Simulation summary

1. MoV5 (P-3m1), +1.2% biaxial strain in the (0001) plane: PET-OMAD-S (machine-learned potential) (remark: without LO-TO splitting) highest-frequency Γ mode without LO–TO splitting 291 cm^-1
2. In3ZnSc3Si2 (P-62m): PBEsol (remark: without LO-TO splitting) highest-frequency Γ mode without LO–TO splitting 291 cm^-1
3. BaHBrCl (Pm), at 2 GPa: PBEsol (remark: without LO-TO splitting) highest-frequency Γ mode without LO–TO splitting 4124 cm^-1
4. GaRuMg (Pmmm), +2.4% biaxial strain in the (100) plane: MACE-MPA-0 (machine-learned potential) (remark: without LO-TO splitting) highest-frequency Γ mode without LO–TO splitting 244 cm^-1
5. W2IrCo (P4/mmm): PBEsol (remark: without LO-TO splitting) highest-frequency Γ mode without LO–TO splitting 260 cm^-1
6. Au4Mg3Ca (P4/mmm): PBEsol (remark: without LO-TO splitting) highest-frequency Γ mode without LO–TO splitting 265 cm^-1
7. GaInZrTi (P4mm): PBEsol (remark: without LO-TO splitting) highest-frequency Γ mode without LO–TO splitting 251 cm^-1
8. AlCs2H5 (P4/mmm): PBEsol+D3(BJ) (remark: without LO-TO splitting) highest-frequency Γ mode without LO–TO splitting 1489 cm^-1
9. RuNb5 (P4/mmm), -0.8% uniaxial strain along [100]: r²SCAN (remark: without LO-TO splitting) highest-frequency Γ mode without LO–TO splitting 251 cm^-1
10. ordered Mg0.25Cd0.75S (P3m1): PET-OMat-S (machine-learned potential) (remark: without LO-TO splitting) highest-frequency Γ mode without LO–TO splitting 346 cm^-1
11. TiNi martensite, -1% uniaxial strain along [100]: r²SCAN (remark: without LO-TO splitting) highest-frequency Γ mode without LO–TO splitting 256 cm^-1
12. Mg2BN2I (C2/c): PBEsol+SOC (remark: without LO-TO splitting) highest-frequency Γ mode without LO–TO splitting 1694 cm^-1
13. AlGa4PSb4 (R3m): r²SCAN (remark: without LO-TO splitting) highest-frequency Γ mode without LO–TO splitting 348 cm^-1
14. HfPt3S8 (P-3m1), -1.5% biaxial strain in the (0001) plane: MACE-MPA-0+D3(BJ) (machine-learned potential) (remark: without LO-TO splitting) highest-frequency Γ mode without LO–TO splitting 341 cm^-1
15. GaCu2Ti (P4/mmm): HSEsol (remark: doubtful: it relaxed to a cell whose proportions differ from the given one's by over 8%; without LO-TO splitting) highest-frequency Γ mode without LO–TO splitting 300 cm^-1
16. beta-elemental tin (I4_1/amd), +1.6% biaxial strain in the (100) plane, other dimensions held: r²SCAN (remark: without LO-TO splitting) highest-frequency Γ mode without LO–TO splitting 118 cm^-1 [measured: unstrained Sn (beta-Sn, body-centred tetragonal, I41/amd): highest zone-centre phonon 125.1 cm⁻¹ (300 K, Raman scattering)]
17. CrSe (P63/mmc): MACE-MPA-0 (machine-learned potential) (remark: not the ground state; without LO-TO splitting) highest-frequency Γ mode without LO–TO splitting 182 cm^-1
18. In4As3Bi (Amm2): SOGGA (remark: without LO-TO splitting) highest-frequency Γ mode without LO–TO splitting 211 cm^-1
19. TiHf2Sb (P4/mmm): PBEsol (remark: without LO-TO splitting) highest-frequency Γ mode without LO–TO splitting 228 cm^-1
20. Al3Ti4 (P6/mmm), +4.5% shear strain between [1-100] and [0001]: HISS (remark: without LO-TO splitting) highest-frequency Γ mode without LO–TO splitting 508 cm^-1
21. TaNbWMo (I4/mmm), -1.5% biaxial strain in the (001) plane, other dimensions held: r²SCAN (remark: without LO-TO splitting) highest-frequency Γ mode without LO–TO splitting 261 cm^-1
22. TiRuAl2 (F-43m), at 4 GPa: HSE06 (remark: without LO-TO splitting) highest-frequency Γ mode without LO–TO splitting 401 cm^-1
23. AlCuRu2 (Fm-3m): PBEsol (remark: without LO-TO splitting) highest-frequency Γ mode without LO–TO splitting 339 cm^-1
24. HfSeTe (P3m1), at 6 GPa: rVV10 (remark: without LO-TO splitting) highest-frequency Γ mode without LO–TO splitting 223 cm^-1